[optB88-vdW] B1 Ca3 N3(110) surface in P4/mmm, 12.6 Å film: calculated E_g^dir = 0.855 eV
[DFT (PBE)] BN in F-43m, (110) surface, 12.8 Å film: calculated E_g^dir = 3.023 eV; vs observed: BN (hexagonal (h-BN), P63/mmc): smallest direct gap = 6.4 eV (film, 300 K, photocurrent spectroscopy)
[PBE0@PBE] Al3 N2 P1(110) surface in Cmc2₁, 10.1 Å film: calculated E_g^dir = 4.212 eV
[PBE0@PBE] 1T-HfSe₂ in P3̄m1, sheet, 3 layers: calculated E_g^dir = 3.007 eV; vs observed: bulk HfSe2 (1T, P-3m1): smallest direct gap = 2.02 eV (reflectivity)
[optB86b-vdW] 4H-SnS₂, sheet, 3 layers: calculated E_g^dir = 1.530 eV; vs observed: bulk SnS2 (P-3m1): smallest direct gap = 2.88 eV (optical measurement)
[HSE06@PBE] BiAsN2F2 in C2/c, sheet, 1 layer: calculated E_g^dir = 3.322 eV
[DFT (PBE)] chalcopyrite CuGaTe2 in I-42d, (110) surface, 4.3 Å film: calculated E_g^dir = 1.372 eV; vs observed: bulk CuGaTe2 (chalcopyrite, I-42d): band gap = 1.24 eV (direct)
[HSE06@PBE] Lu1 O3 Y1 in P3m1: calculated E_g^dir = 5.945 eV
[DFT (PBE)] K2Au2GeSe4, (010) film, about 10 Å thick (on the ordered crystal's own axes), with S for the outermost Se: calculated E_g^dir = 1.558 eV
[rev-vdW-DF2] wurtzite AlAs in P63mc: calculated E_g^dir = 1.802 eV; vs observed: AlAs (cubic, F-43m): smallest direct gap = 2.95 eV
[HSE06@PBE] Cd1 S1 Se1 Zn1(112̄0) surface in R3m, 6.1 Å film: calculated E_g^dir = 2.653 eV; vs observed: Cd0.5Zn0.5S0.5Se0.5 (wurtzite, P63mc): band gap = 2.43 eV (film, 300 K, optical transmission)
[HSE06@PBE] Mg1 Se2 Zn1, (11-20) film, about 8 Å thick, with O for the outermost Se: calculated E_g^dir = 3.231 eV
[PBEsol+D3] Bi1 Cu1 O1 Se1(100) surface in P4/nmm, 4.0 Å film: calculated E_g^dir = 0.505 eV
[PW91] C2 Si1(112̄0) surface in P3m1, 5.9 Å film: calculated E_g^dir = 0.528 eV
[PBE0@PBE] Cd3SeTe2 in P3m1: calculated E_g^dir = 1.606 eV
[HSE06@PBE] Al1 Ga1 O3(101̄1) surface in R3̄, 12.1 Å film: calculated E_g^dir = 4.568 eV; vs observed: Al1 Ga1 O3 (alloy, R-3c): band gap = 6.45 eV (film, XPS energy-loss onset)
[HSE06 hybrid DFT] zinc-blende TiC(110) surface in F4̄3m, 11.7 Å film: calculated E_g^dir = 0.932 eV
[HSE06 hybrid DFT] Cl1 Cs1, (001) film, about 11 Å thick, with Ag for the outermost Cs: calculated E_g^dir = 2.621 eV
[DFT-LDA] Ag1 As2 Cu1 S2(100) surface in Pmn2₁, 5.8 Å film: calculated E_g^dir = 0.998 eV
[HSE06@PBE] O4 Si1 Sn1(100) surface in Pmn2₁, 8.9 Å film: calculated E_g^dir = 2.232 eV
[r2SCAN meta-GGA] In1 Li2 O4 Sc1(100) surface in I4̄m2, 6.4 Å film: calculated E_g^dir = 3.501 eV
[DFT-LDA] Nb1 O4 Y1(001) surface in P2/c, 10.5 Å film: calculated E_g^dir = 3.471 eV; vs observed: Nb1 O4 Y1 (C2/c): optical gap = 4.4 eV (at an unstated temperature, from Tauc plots of transmittance, on a single crystal)
[HSE06 hybrid DFT] O4 Ti1 Zr1 in I4̄m2: calculated E_g^dir = 4.147 eV; vs observed: O4 Ti1 Zr1 (alloy, Pbcn): band gap = 3.65 eV (diffuse reflectance at room temperature)
[DFT-LDA] Ga2 In1 Sb3(100) surface in I4̄m2, 8.8 Å film: calculated E_g^dir = 0.508 eV
[HSE06 hybrid DFT] Al1 As4 B1 Ga2 in P3m1: calculated E_g^dir = 0.603 eV
[optB88-vdW] Bi3 Sb1 Se1 Te5 in Cm, sheet, 3 layers: calculated E_g^dir = 0.367 eV
[PBE0@PBE] O2 W1 in P6₃/mmc, sheet, 4 layers: calculated E_g^dir = 2.994 eV
[DFT (PBE)] C2 Ga1 Ta1 in R3m: calculated E_g^dir = 1.570 eV
[RPBE] rock-salt PbSe in Fm-3m, (001) surface, 15.2 Å film: calculated E_g^dir = 0.740 eV; vs observed: bulk PbSe (rocksalt, Fm-3m): smallest direct gap = 0.29 eV (300 K, direct)
[HSE03] γ-CuI in F4̄3m: calculated E_g^dir = 2.476 eV; vs observed: band gap = 3.0 eV
[HSE06@PBE] thenardite (Na₂SO₄): calculated E_g^dir = 7.011 eV
[HSE06@PBE] chalcopyrite ZnSiP₂(110) surface in I4̄2d, 9.5 Å film: calculated E_g^dir = 1.877 eV; vs observed: bulk ZnSiP2 (chalcopyrite, I-42d): smallest direct gap = 2.96 eV (298 K, at Gamma)